Computed values

When K2GaF5 [P4/mmm] is calculated with r2SCAN+D3(BJ)-ATM, the volume is 16.6 Å³/atom.
We ran MS0 on AgHg2InTe2Se2 [Fmm2] and found that its volume is 31.2 Å³/atom.
When Y3SeS2 [P-3m1] is calculated with PET-OMAD-S (machine-learned potential), the volume is 21.2 Å³/atom.
We ran r2SCAN+D3(BJ) on YHSeS [Pm] and found that its volume is 22.8 Å³/atom.
We ran PET-OMAD-S (machine-learned potential) on CdZnSeTe [R3m] ((10-10) biaxial strain, ε = +0.8%) and found that its volume is 28.3 Å³/atom.
We ran DFT-r2SCAN on Hf2IrCo3 [R-3m] (remark: doubtful: the cells may be in different spin or electronic states, so their differences needn't come from the stated change) and found that its volume is 14.6 Å³/atom.
When Pb3Hg2ZnS6 [P3m1] is calculated with DFT-HSE06, the volume is 29.2 Å³/atom.
When Mg2Pd3Sb [P-3m1] ((0001) biaxial strain, ε = +2.4%) is calculated with DFT-HSE06, the volume is 17.1 Å³/atom.
When Ta5W [P4/mmm] is calculated with MS-PBEl, the volume is 17.3 Å³/atom.
We ran r2SCAN+rVV10 on CaSn2Br6 [R-3m] and found that its volume is 33.3 Å³/atom.
When Cd2SePo [I-42d] is calculated with DFT-PBEsol, the volume is 32.4 Å³/atom.
We ran MACE-MPA-0 (machine-learned potential) on ZrRu4Al3 [P4/mmm] and found that its volume is 14.8 Å³/atom.
When La3ZnIn2 [P4/mmm] is calculated with BEEF-vdW, the volume is 30.0 Å³/atom.
We ran HSE12s on Sr2Zn2Al [Immm] and found that its volume is 27.5 Å³/atom.
We ran BLYP on SrRh2Ge2 [I4/mmm] and found that its volume is 20.9 Å³/atom.
As measured, unstrained ZrTe (P-6m2) has a volume of 23.68 Å³/atom (diffraction). When zirconium monotelluride (ZrTe) [P4/nmm] ((001) biaxial strain, ε = +1.2%) is calculated with vdW-DF3-opt1, the volume is 24.8 Å³/atom.